ordered AlAs0.5Sb0.5 (P-4m2) (-1% [110] uniaxial strain) was studied in PET-MAD-S 1.6 (machine-learned potential) (remark: without LO-TO splitting), where its top zone-centre optical mode equals 359 cm-1.
Within DFT-PBEsol, NaCl-type LiI (under 1 GPa pressure) (remark: without LO-TO splitting) is found to have a top zone-centre optical mode of 182 cm-1. Measurements on LiI (Fm-3m) find a highest zone-centre phonon of 144 cm⁻¹ (film, far-infrared transmission).
Within PET-MAD-S 1.6 (machine-learned potential), GaZn (P4/mmm) (remark: without LO-TO splitting) is found to have a top zone-centre optical mode of 123 cm-1.
ZrTiMn (Imma) was studied in SevenNet-0 (machine-learned potential) (remark: doubtful: it relaxed to a cell whose proportions differ from the given one's by over 8%; without LO-TO splitting), where its top zone-centre optical mode equals 228 cm-1.